Computed values

Task: estimate the WC result for Hf<sub>4</sub>MoN<sub>5</sub> (space group R-3m, No. 166).
Answer: density of states within about 0.2 eV of the Fermi energy 0.411 states/eV per atom

Q: What does r2SCAN meta-GGA give for A15 V<sub>3</sub>Ga?
A: The volume is 13.4 A^3/atom.

Q: What does rev-vdW-DF2 give for InBNP (space group Pmm2, No. 25)?
A: The enthalpy of formation is 0.57 eV/atom.

Task: estimate the DFT-LDA result for GaLuO3 (space group R3c) (remark: doubtful).
Answer: direction-averaged hole mass m<sub>h</sub> (harmonic mean) 3.990 m0

Task: estimate the DFT-LDA result for Nb2AlNi (space group Pmm2) (at 8 GPa).
Answer: DOS at E<sub>F</sub> 0.943 states/eV per atom and ⟨v<sub>F</sub>⟩ 2.656 10⁵ m/s

Q: What does DFT (PBE) give for CrFeB<sub>2</sub> (space group I4<sub>1</sub>md, No. 109) (uniaxial strain ∥ [110]: -1%)?
A: The density of states within about 0.2 eV of the Fermi energy is 0.542 states/eV per atom, the spin polarization P close to the Fermi level is -16.26 %, the maximum site-projected spin moment is 1.545 Bohr magnetons, the energy relative to the unstrained structure is 1.388 meV/atom and the uniaxial tensile stress (negative in compression) is -5.327 GPa.

Q: What does DFT (PBE) give for TiCo<sub>3</sub> (space group I4/mmm, No. 139)?
A: The density is 7.900 g/cc, the average nearest-neighbor distance is 2.542 angstrom, the unit cell dimension a is 3.595 angstrom, the c-axis length is 7.308 angstrom and the average distance from the Ti site to its 12 nearest neighbors is 2.556 angstrom.

Q: What does GFN1-xTB (tight binding) give for SnSi3 (space group R3m) (on the lattice of GeSi3)?
A: The lowest zone-center optical phonon frequency (negative if imaginary) is 26.64 cm-1.

Q: What does EAM (force field) give for Ni<sub>2</sub>CoPd (space group P4/mmm, No. 123)?
A: The K<sub>0</sub> is 156 GPa.

Q: What does DFT-LDA give for Nb<sub>2</sub>O<sub>5</sub> (space group Pmmn, No. 59)?
A: The m<sub>e</sub>* is 0.52 m0.
In the lab, Nb2O5 (phase not stated) shows an electron mass of 3 m_e (density-of-states).

Q: What does DFT (PBEsol) give for AgCrS<sub>2</sub> (space group R3m, No. 160) (+1% biaxial strain parallel to (0001)) (remark: without LO-TO splitting)?
A: The top zone-centre optical mode is 376 cm-1.

Q: What does DFT (PBEsol) give for cubic perovskite BaMoO<sub>3</sub> (space group Pm-3m, No. 221)?
A: The density of states within about 0.2 eV of the Fermi energy is 0.370 states/eV per atom.

Task: estimate the rSCAN result for tetragonal perovskite BaTiO<sub>3</sub> (8 GPa).
Answer: computed band gap E<sub>g</sub> 2.27 eV
In experiments on BaTiO3 (tetragonal, P4mm) at ambient pressure, the band gap is 3.2 eV.

Q: What does DFT-LDA give for graphite (C) (space group P63/mmc) (-0.5% biaxial strain in the (0001) plane) (remark: without LO-TO splitting)?
A: The top zone-centre optical mode is 1642 cm-1.
In experiments on unstrained C (P63/mmc), the highest zone-centre phonon is 1338 cm⁻¹ (polycrystal, UV Raman).

Task: estimate the r2SCAN meta-GGA result for V<sub>2</sub>PBr (space group Amm2, No. 38) (10 GPa).
Answer: density of states within about 0.4 eV of the Fermi energy 0.549 states/eV per atom and maximum site-projected spin moment 1.637 Bohr magnetons

Q: What does vdW-DF-cx give for MgLu<sub>2</sub>Al (space group Fm-3m, No. 225)?
A: The density of states within about 0.2 eV of the Fermi energy is 0.550 states/eV per atom and the ⟨v<sub>F</sub>⟩ is 4.335 10⁵ m/s.

Task: estimate the GLLB-SC result for KScHf<sub>2</sub>O<sub>6</sub> (space group Amm2, No. 38) (2.5 GPa).
Answer: m<sub>e</sub>* 2.26 m0

Q: What does DFT (PBE) give for monoclinic WP<sub>2</sub>?
A: The enthalpy of formation is -0.38 eV/atom.

Task: estimate the PBE+D3(BJ) result for matlockite-type BaFI (space group P4/nmm, No. 129).
Answer: volume 28.8 A^3/atom
Experimentally, it has a volume of 28.74 Å³/atom (diffraction).

Q: What does DFT (PBE) give for Co<sub>2</sub>NiSi<sub>6</sub> (space group I4/mmm, No. 139) (uniaxial strain ∥ [100]: +2%)?
A: The density of states within about 0.2 eV of the Fermi energy is 0.252 states/eV per atom, the energy relative to the unstrained structure is 3.474 meV/atom and the uniaxial tensile stress (negative in compression) is 4.038 GPa.

Task: estimate the DFT (PBEsol) result for KVSe2 (space group R3m).
Answer: density 4.489 g/cc, average nearest-neighbor distance 2.721 angstrom, unit cell dimension a 3.777 angstrom, c-axis length 22.27 angstrom and average distance from the V site to its 6 nearest neighbors 2.569 angstrom

Task: estimate the GLLB-SC result for GaAl3As4 (space group Cm).
Answer: m<sub>e</sub>* 0.17 m0

Q: What does MACE-MPA-0 (machine-learned potential) give for Cs3NbO8 (space group I-42m) (remark: without LO-TO splitting)?
A: The top zone-centre optical mode is 818 cm-1.
Experiment gives it a highest zone-centre phonon of 835 cm⁻¹ (powder, room-temperature Raman).

Q: What does r2SCAN meta-GGA give for CoSO<sub>4</sub> (space group Cmcm, No. 63)?
A: The volume is 11.1 A^3/atom.
In experiments on CoSO4 (Pnma), the volume is 11.45 Å³/atom (diffraction).

Task: estimate the SevenNet-l3i5 (machine-learned potential) result for LiCu<sub>2</sub>Al<sub>2</sub> (space group P4/nmm, No. 129).
Answer: lowest zone-center optical phonon frequency (negative if imaginary) 56.45 cm-1

Task: estimate the r2SCAN meta-GGA result for YbPd<sub>2</sub>Pb<sub>2</sub> (space group I4/mmm, No. 139).
Answer: lowest zone-center optical phonon frequency (negative if imaginary) -60.34 cm-1

Task: estimate the MS2 result for an isolated sheet of PbO.
Answer: computed E<sub>g</sub> (direct) 2.676 eV

Q: What does MACE-MPA-0 (machine-learned potential) give for Ti<sub>3</sub>CN<sub>2</sub> (space group P-3m1, No. 164)?
A: The Voigt–Reuss–Hill shear modulus is 194.2 GPa, the VRH Young's modulus is 471.3 GPa, the elastic stiffness coefficient c<sub>11</sub> is 525.1 GPa, the elastic stiffness coefficient c<sub>12</sub> is 138.5 GPa, the elastic stiffness coefficient c<sub>13</sub> is 158.6 GPa and the elastic stiffness coefficient c<sub>33</sub> is 503.6 GPa.

Task: estimate the PBE+D3(BJ) result for AuTlS<sub>2</sub> (space group P3m1, No. 156).
Answer: density 7.641 g/cc, average nearest-neighbor distance 2.524 angstrom, unit cell dimension a 4.164 angstrom, c-axis length 6.735 angstrom and average distance from the Tl site to its 4 nearest neighbors 2.634 angstrom

Q: What does GFN1-xTB (tight binding) give for MoZrSe4 (space group P-6m2) (+1% biaxial strain in the (0001) plane) (remark: doubtful: it relaxed to a cell whose proportions differ from the given one's by over 8%)?
A: The lowest zone-center optical phonon frequency (negative if imaginary) is 12.25 cm-1.

Q: What does DFT (PBE) give for Li₂K₂AsBr (space group R3m, #160)?
A: The computed band gap E<sub>g</sub> is 0.39 eV.

Q: What does DFT (PBE) give for In<sub>3</sub>PAs<sub>2</sub> (space group P3m1, No. 156) (uniaxial strain ∥ [0001]: +2%)?
A: The energy relative to the unstrained structure is 3.091 meV/atom and the uniaxial tensile stress (negative in compression) is 1.739 GPa.